First-principles data

According to r2SCAN meta-GGA, Au3Sc3Sb4 (space group I-43d) has a bulk modulus B0 of 90 GPa.
According to HSE06 hybrid DFT, AlGaIn2P4 (space group I-42m) has a calculated minimum vertical gap between the valence and conduction bands of 2.18 eV and a calculated Eg^SOC of 2.15 eV. Experimentally, Al0.25Ga0.25In0.5P (alloy, F-43m) has a band gap of 2.25 eV (disordered alloy, at direct-indirect crossover composition).
At the r²SCAN+rVV10 level, NbAgO3 (space group Pbcm) shows a calculated band gap of 1.99 eV. As measured, it has a band gap of 2.8 eV (polycrystal, UV-vis absorption).
According to Boltzmann equation in PET-MAD, on a structure that the potential relaxed and DFT didn't, MgRb6Cl8 (space group Fm-3m) (temperature: 300) has a MLIP-BTE ⟨κ_lat⟩ at 300 K of 1.03 W/m-K, a κL along the highest-κL direction (BTE, MLIP, 300 K) of 1.03 W/m-K, a min. principal κL (300 K, BTE, MLIP) of 1.03 W/m-K, a ratio of maximum to minimum directional lattice thermal conductivity at 300 K from the Boltzmann transport equation with a machine learning interatomic potential of 1.00, a directionally averaged lattice thermal conductivity κL of the isotopically pure crystal at 300 K from the phonon BTE with an ML potential of 1.04 W/m-K and a mean relative phonon linewidth at 300 K (BTE, machine-learning potential) of 6.50 %.
According to HISS, TlAl3As4 (space group I-42m) has a calculated HISS band gap of 1.91 eV and a calculated difference between the lowest direct and fundamental band gaps (E_dir − Eg) in HISS of 0.07 eV.
According to r2SCAN meta-GGA, TiMgAs2O8 (space group Cmm2) has a magnetization M of 0.00 μB/atom.
According to r2SCAN meta-GGA, the (221) surface of TlBi (space group Pm-3m) (remark: perhaps lowered by a distortion) has a specific surface energy of 0.11 J m-2.
According to Boltzmann transport at a constant relaxation time (r²SCAN's bands fitted to HSE06's, with spin-orbit coupling), Ba3Ge4As6 (space group C2/m) (temperature: 300, bands: hse06, doping: 19) has a Seebeck coefficient at 300 K and a hole concentration of 10¹⁹ cm⁻³ in the constant relaxation time approximation of 238 μV/K, a conductivity effective mass m*c for 10¹⁹ cm⁻³ p-type doping at 300 K of 0.42 mₑ, a hole Fermi-surface complexity factor (carrier density 10¹⁹ cm⁻³, T = 300 K) of 1.8, a peak thermoelectric power factor (PF) for holes at 300 K with a constant relaxation time of 10 fs of 4.5 μW/(cm K²), a peak thermoelectric power factor (PF) for holes along the most favourable axis at 300 K with a constant relaxation time of 10 fs of 8.8 μW/(cm K²) and a p-type PF_best/PF_worst at 300 K and the optimal doping for the best axis of 6.7.
At the r²SCAN, harmonic level, ZnIr2Fe2Ti2Si (space group P4mm) shows a one-dimensional root-mean-square displacement of zinc at 298 K from r2SCAN of 0.062 Å.
At the r²SCAN+rVV10 level, AlSnGeSb (space group R3m) (temperature: 300) shows a κL along c at 300 K (r2SCAN-BTE) of 21.14 W/m-K.
At the HSE06 hybrid DFT level, CaB2O4 (space group C2/c) shows a calculated band gap of 7.17 eV.
At the r²SCAN+rVV10 level, the (0 1 0) face of FeAlO4H2 (space group Pmn21) shows a specific surface energy of 0.49 J m-2.